First-principles data

Compound, Symmetry, Case, Functional, Remark, Result, observed
IrRhPt2, P3m1, -, r2SCAN meta-GGA, -, "stiffness matrix element C13 201.7 GPa; stiffness matrix element C33 437.7 GPa; stiffness matrix element C44 60.89 GPa; ħω_p (directional average) 6.770 eV; bare in-plane plasma frequency ωp,ab 7.424 eV; ħω_p,c 5.223 eV", -
sphalerite ZnSe, -, -, HSE06+D3(BJ), -, theoretical electronic band gap 2.4 eV, "band gap = 2.67 eV (300 K, direct)"
D022 TiAl3, I4/mmm, -, PET-OMAD-S (machine-learned potential), -, Hill shear modulus 82.61 GPa; aggregate Young's modulus Y (VRH) 194.5 GPa; stiffness matrix element C11 186.5 GPa; stiffness matrix element C12 79.38 GPa; stiffness matrix element C13 42.48 GPa; stiffness matrix element C33 202.2 GPa, "shear modulus = 93 GPa (tI8, polycrystal, average of single-crystal constants), Young's modulus = 220 GPa (nanoindentation), C11 = 217.7 GPa (tetragonal, single crystal), C12 = 57.7 GPa (tetragonal, single crystal), C13 = 45.5 GPa (tetragonal, single crystal), C33 = 217.5 GPa (tetragonal, single crystal)"
L12 AgAu3, Pm-3m, -, PET-OMAD-S (machine-learned potential), -, Hill shear modulus 28.39 GPa; aggregate Young's modulus Y (VRH) 79.97 GPa; maximum zone-centre phonon frequency ω_max of the modelled cell 152.8 cm-1; enthalpy of mixing ΔH_mix with respect to pure Fm-3m gold and Fm-3m silver -42.84 meV/atom; VRH Poisson's ratio 0.408; longitudinal wave velocity of the polycrystalline aggregate 3.261 km s⁻¹, -
Pt, Fm-3m, -, BLYP, -, stiffness matrix element C44 34.48 GPa; ħω_p (directional average) 7.890 eV; directionally averaged resistivity–mean free path product 3.847 10⁻¹⁶ Ω m²; VRH Poisson's ratio 0.424; longitudinal wave velocity of the polycrystalline aggregate 3.527 km s⁻¹; transverse sound velocity vt of the polycrystalline aggregate 1.279 km s⁻¹, "C44 = 76.5 GPa (single crystal, 300 K), plasma energy = 6.6 eV (300 K, infrared Drude fit), Poisson's ratio = 0.38 (293 K), longitudinal speed of sound = 3.96 km/s (298 K), transverse speed of sound = 1730 m/s (293 K)"
TiMoN2, P-6m2, -, r2SCAN meta-GGA, doubtful, room-temperature resistivity 43 μΩ cm, -
cubic TiC, -, ε_biax = +1.6% in the (110) plane, PET-OMAD-S (machine-learned potential), without LO-TO splitting, highest Γ-point phonon frequency 508 cm-1, -
fcc Au, -, -, DFT-LDA, -, stiffness matrix element C44 52.91 GPa; ħω_p (directional average) 9.121 eV; directionally averaged resistivity–mean free path product 8.309 10⁻¹⁶ Ω m²; VRH Poisson's ratio 0.425; longitudinal wave velocity of the polycrystalline aggregate 3.448 km s⁻¹; transverse sound velocity vt of the polycrystalline aggregate 1.245 km s⁻¹, "C44 = 42.2 GPa (fcc), plasma energy = 9.1 eV (Drude model parameter), Poisson's ratio = 0.44 (fcc), longitudinal speed of sound = 3.25 km/s (polycrystal), transverse speed of sound = 1.2 km/s (polycrystal, 295 K)"
ordered Sc0.5In0.5N, P-4m2, +2.4% [001] uniaxial strain, DFT (PBEsol), without LO-TO splitting, highest Γ-point phonon frequency 594 cm-1, -
ZnTe, F-43m, ε_biax = -1.5% in the (001) plane, DFT (PBEsol), -, B0 55 GPa, unstrained ZnTe (F-43m): bulk modulus = 50.9 GPa
ordered RbI0.75Br0.25, Pm-3m, -, PET-OMAD-S (machine-learned potential), -, mean atomic volume 47 A^3/atom, -
Ti2VB6, R-3m, -, DFT (PBEsol), -, crystallographic density Dx 4.803 g/cm³; average nearest-neighbor distance ⟨dNN⟩ 1.929 Å; a-axis lattice constant 5.204 Å; lattice parameter c 9.354 Å; average distance between Ti and its 12 nearest neighbours 2.333 Å; average distance between V and its 12 nearest neighbours 2.331 Å, -
stishovite (SiO2), P42/mnm, -, DFT (PBEsol), -, mh* (harmonic average over directions) 1.228 m_0, -
B1 MgS, -, sheared by +1.5% between the [110] and [001] axes, HSE06@PBE, -, theoretical minimum direct band gap 4.878 eV, -
cubic BAs, F-43m, at 10 GPa, DFT (PBEsol), -, VRH Poisson's ratio 0.190; longitudinal wave velocity of the polycrystalline aggregate 8.101 km s⁻¹; transverse sound velocity vt of the polycrystalline aggregate 5.013 km s⁻¹; Debye temperature from elastic constants 704.9 K, "BAs (cubic, F-43m) at ambient pressure: Poisson's ratio = 0.22; BAs (zincblende, F-43m) at ambient pressure: Debye temperature = 800 K"
Mg2Ni3B, R-3m, -, r2SCAN meta-GGA, -, B0 152 GPa, -
TiFe, Pm-3m, -, DFT (PBEsol), -, theoretical electronic band gap 0.0 eV, "band gap = 0 eV (CsCl type, a metal, no gap)"
L12 PtCu3, -, -, DFT (PBEsol), without LO-TO splitting, highest Γ-point phonon frequency 240 cm-1, -
Pt7Sb, Fm-3m, -, DFT (PBE), -, formation energy -0.1 eV/atom, -
BeZn3S4, P-43m, -, PET-OMAD-S (machine-learned potential), -, Hill shear modulus 39.95 GPa; aggregate Young's modulus Y (VRH) 102.7 GPa; maximum zone-centre phonon frequency ω_max of the modelled cell 508.7 cm-1; formation energy referenced to the F-43m phases of ZnS and BeS 16.01 meV/atom; VRH Poisson's ratio 0.286; longitudinal wave velocity of the polycrystalline aggregate 5.863 km s⁻¹, -
NaInS2, R-3m, -, DFT-LDA, -, CBM effective mass 0.39 m_0, -
Ti3WAl2C2, P3m1, -, PET-MAD-S 1.6 (machine-learned potential), -, B0 148 GPa, -
GaAlP2, P3m1, +2% biaxial strain in the (0001) plane, rev-vdW-DF2, -, mean atomic volume 21 A^3/atom, -
Co2ZrSi2, I4/mmm, -, SCAN, -, theoretical electronic band gap 0.0 eV, -